First-principles data

Crystal; Space group; Case; expt.; Functional; Result
TiNbRu2; P4/mmm; Co substituting for Ru, 1 in 16; -; GGA-PBEsol; "lattice constant a 4.369 Å; lattice constant c 3.093 Å; mean distance from the doped site to its 8 nearest neighbours 2.639 Å; change in volume per atom -0.460 %"
Ga3N2P; P3m1, #156; -; -; GGA-PBEsol; "lattice constant a 3.384 Å; lattice constant c 16.92 Å"
TaW; P2/m, #10; substitutional vanadium on the Ta site (next to 2 Ta and 6 W), 1 in 16; -; r²SCAN; "lattice constant a 2.802 Å; lattice constant b 4.558 Å; lattice constant c 10.48 Å; mean distance from the doped site to its 8 nearest neighbours 2.745 Å; change in volume per atom -0.791 %"
HfSn; P2_13, #198; -; a = 5.594 Å (FeSi type (B20)); GGA-PBEsol; "lattice constant a 5.598 Å; density 11.25 g/cm³; mean distance to the nearest neighbour 2.909 Å; shortest distance between two atoms 2.909 Å"
Hf3ZrO8; I-42m; Si substituting for Hf (site 2 of 2), 1 in 12; -; GGA-PBE; "lattice constant a 5.072 Å; lattice constant c 10.43 Å; mean distance from the doped site to its 4 nearest neighbours 1.698 Å; change in volume per atom -1.072 %"
α-quartz-type BeF2; -; -; "a = 4.733, c = 5.179 Å (α-quartz type); BeF2 (amorphous): density 1.986 g/cm³ (298 K)"; r²SCAN; "lattice constant a 4.670 Å; lattice constant c 5.137 Å; density 2.414 g/cm³; mean distance to the nearest neighbour 1.546 Å; shortest distance between two atoms 1.546 Å"
2H-AgGaO2; P63/mmc; N substituting for O, 25% N; -; GGA-PBE; "lattice constant a 3.045 Å; lattice constant c 12.51 Å; mean distance from the doped site to its 4 nearest neighbours 2.047 Å; change in volume per atom 0.278 %"
MoSeTe; P-6m2, #187; under -0.75% of biaxial strain in the (0001) plane; -; rev-vdW-DF2; "lattice constant a 3.358 Å; lattice constant c 13.66 Å"
GaSbP2; Ima2, #46; -; -; GGA-PBEsol; "lattice constant a 7.697 Å; lattice constant b 9.599 Å; lattice constant c 9.469 Å; density 4.812 g/cm³; mean distance to the nearest neighbour 2.433 Å; shortest distance between two atoms 2.379 Å"
In2GaP3; I-4m2, #119; substitutional O on the P site (next to 4 In), 1 in 15; -; GGA-PBEsol; "lattice constant a 4.000 Å; lattice constant c 17.20 Å; mean distance from the doped site to its 4 nearest neighbours 2.264 Å; change in volume per atom -2.483 %"
WMoSe4; P-3m1, #164; -; -; PBE+D3(BJ); "lattice constant a 3.277 Å; lattice constant c 25.50 Å"
tetragonal PbTiO3; P4mm; Al substituting for Pb, 25% Al; -; GGA-PBE; "lattice constant a 3.842 Å; lattice constant c 4.784 Å; mean distance from the doped site to its 4 nearest neighbours 1.809 Å; change in volume per atom 0.283 %"
AgInSSe; R3m, #160; substitutional As on the S site, 1 in 7; -; GGA-PBEsol; "lattice constant a 3.867 Å; lattice constant c 19.01 Å; mean distance from the doped site to its 6 nearest neighbours 2.716 Å; change in volume per atom 0.574 %"
LaRuSi3; I4mm, #107; -; a = 4.26, c = 9.938 Å (tetragonal BaNiSn3 type, powder X-ray diffraction); GGA-PBE; "lattice constant a 4.279 Å; lattice constant c 9.993 Å; density 5.886 g/cm³; mean distance to the nearest neighbour 2.533 Å; shortest distance between two atoms 2.379 Å"
ScAlO3; C2/m; -; ScAlO3 (perovskite, Pnma): density 4.28 g/cm³; GGA-PBE; "lattice constant a 12.74 Å; lattice constant b 3.137 Å; lattice constant c 5.890 Å; density 3.457 g/cm³; mean distance to the nearest neighbour 1.842 Å; β of the conventional cell 101.8 °"
Pt4SSe6Te; P3m1, #156; -; -; PBE+D3(BJ); "lattice constant a 3.787 Å; lattice constant c 19.27 Å"
ZnSe; -; (11-20) thin film, about 8 Å thick; -; GGA-PBE; "lattice constant a 6.646 Å; lattice constant b 7.011 Å; mean distance to the nearest neighbour 2.422 Å; height between the outermost atoms 6.387 Å"
Ge3Si; P3m1, #156; -; -; r²SCAN; "lattice constant a 3.955 Å; lattice constant c 12.99 Å"
WMoSi4; P2; -; -; r²SCAN; "lattice constant a 4.583 Å; lattice constant b 7.942 Å; lattice constant c 6.596 Å; β of the conventional cell 90.01 °"
BaSrTi2O6; R3m, #160; substitutional N on the O site (5-fold site), 16.7% N; -; GGA-PBEsol; "lattice constant a 5.613 Å; lattice constant c 13.73 Å; mean distance from the doped site to its 2 nearest neighbours 2.014 Å; change in volume per atom 1.364 %"
WPBr; -; two-dimensional structure; -; GGA-PBE; "lattice constant a 3.260 Å; mean distance to the nearest neighbour 2.521 Å; height between the outermost atoms 3.442 Å; mean distance from W to its 6 nearest neighbours 2.553 Å"
Pb2TiSnO6; Pmm2; -; -; GGA-PBE; "lattice constant a 4.034 Å; lattice constant b 8.003 Å; lattice constant c 4.277 Å"
eta-AuSn4; Ccce; -; "a = 6.516 Å (298 K, Bond X-ray diffractometry, on the paper's own axes); AuSn4 (η, PtSn4 type, Aea2): density 9.2 g/cm³"; GGA-PBE; "lattice constant a 6.670 Å; lattice constant b 11.96 Å; lattice constant c 6.553 Å; density 8.534 g/cm³; mean distance to the nearest neighbour 2.906 Å; shortest distance between two atoms 2.906 Å"
ThOs2B2; Fddd, #70; substitutional Zr on the Th site, 1 in 6; -; r²SCAN; "lattice constant a 6.617 Å; lattice constant b 9.010 Å; lattice constant c 10.04 Å; mean distance from the doped site to its 10 nearest neighbours 2.968 Å; change in volume per atom -1.336 %"